Simulation summary

At the r2SCAN+rVV10 level, monoclinic Sc₂Ge₂TeF₁₃ in P2₁/c shows a magnetization M of 0.00 Bohr magnetons per atom. According to DFT-r2SCAN, rhombohedral Sr₃NiPt₅ in R3̄m (remark: the magnetic order is undecided) has a magnetization M of 0.06 Bohr magnetons per atom. According to r2SCAN+rVV10, monoclinic Cr₂IrSe₅ in C2/m (remark: the magnetic order is undecided) has a magnetization M of 0.00 Bohr magnetons per atom. At the DFT-r2SCAN level, trigonal Nb₆Mn₆BeGeSi₂As₂ in P3 shows a magnetization M of 0.00 Bohr magnetons per atom. According to r2SCAN+U, NiAu2ZrO4 in Pm (remark: the magnetic order is undecided) has a magnetization M of 0.19 Bohr magnetons per atom. At the DFT-r2SCAN level, wurtzite MnN (remark: the magnetic order is undecided) shows a magnetization M of 0.00 Bohr magnetons per atom. At the DFT-r2SCAN level, MgNb in Pm-3m (remark: the magnetic order is undecided) shows a magnetization M of 0.00 Bohr magnetons per atom. According to DFT-r2SCAN, triclinic Zn₃Ge₃N₄ in P1 has a magnetization M of 0.00 Bohr magnetons per atom. At the r2SCAN+rVV10 level, orthorhombic CrSbSe₃ in Pnma shows a magnetization M of 0.60 Bohr magnetons per atom. In the lab, CrSbSe3 (Pnma) shows a net moment of 0.6 μB/atom (at 1.8 K, by magnetometry, on a polycrystal). According to DFT-r2SCAN, FeCu in P4/mmm has a magnetization M of 1.45 Bohr magnetons per atom. When FeCu (alloy, Fm-3m) is measured, the saturation moment per atom is 1.162 μB (0 K, saturation magnetization). According to r2SCAN+rVV10, NaTl2CuSiTe4 in Ima2 has a magnetization M of 0.00 Bohr magnetons per atom. According to DFT-r2SCAN, monoclinic Pd₇In₅ in C2/m has a magnetization M of 0.00 Bohr magnetons per atom. According to r2SCAN+rVV10, triclinic Cu₄(SO₄)Te in P1̄ has a magnetization M of 0.00 Bohr magnetons per atom. According to r2SCAN+rVV10, Zn4SnO5 in Pm has a magnetization M of 0.00 Bohr magnetons per atom. At the r2SCAN+rVV10 level, monoclinic IrTaO₅ in P2₁/c (remark: the magnetic order is undecided) shows a magnetization M of 0.00 Bohr magnetons per atom. According to DFT-r2SCAN, U2TiC2 in C2/m (remark: the magnetic order is undecided) has a magnetization M of 0.00 Bohr magnetons per atom. At the DFT-r2SCAN level, Zn3MoO6 in P2 shows a magnetization M of 0.00 Bohr magnetons per atom. At the DFT-r2SCAN level, monoclinic TaGe₉ in P2₁/c shows a magnetization M of 0.00 Bohr magnetons per atom. According to r2SCANh, Cs2BiCu3S4 in P21/m has a magnetization M of 0.00 Bohr magnetons per atom. At the DFT-r2SCAN level, monoclinic SrPtAs₂O₅ in Cm shows a magnetization M of 0.00 Bohr magnetons per atom. According to DFT-PBEsol, tetragonal Ti₂MnCuAl₄ in P4/mmm has a magnetization M of 0.00 Bohr magnetons per atom. According to DFT-r2SCAN, monoclinic MgRu₂O₅ in P2₁/c has a magnetization M of 0.00 Bohr magnetons per atom. At the DFT-r2SCAN level, trigonal CuScS₂ in P3m1 shows a magnetization M of 0.00 Bohr magnetons per atom. At the r2SCAN+rVV10 level, trigonal Mn₃RuSb₄ in P3̄m1 shows a magnetization M of 0.00 Bohr magnetons per atom. According to r2SCAN+rVV10, TiO2(CO2) in P-1 has a magnetization M of 0.00 Bohr magnetons per atom. At the DFT-r2SCAN level, LiTiV2S4 in P-3m1 (remark: the magnetic order is undecided) shows a magnetization M of 0.12 Bohr magnetons per atom. According to r2SCAN+rVV10, monoclinic Te₂S₅ in C2 has a magnetization M of 0.00 Bohr magnetons per atom. At the r2SCAN+rVV10 level, orthorhombic Mn₃AlAs₃ in C222₁ shows a magnetization M of 0.71 Bohr magnetons per atom. At the DFT-r2SCAN level, monoclinic Sr₈Ni₄O₁₅ in C2/m shows a magnetization M of 0.00 Bohr magnetons per atom. According to DFT-r2SCAN, rhombohedral KBaBi₂CrTc₃O₁₂ in R3 has a magnetization M of 0.00 Bohr magnetons per atom. According to DFT-r2SCAN, LaHf4Mo2 in P3 has a magnetization M of 0.00 Bohr magnetons per atom. At the DFT-r2SCAN level, La6O8(O2) in P-1 shows a magnetization M of 0.00 Bohr magnetons per atom.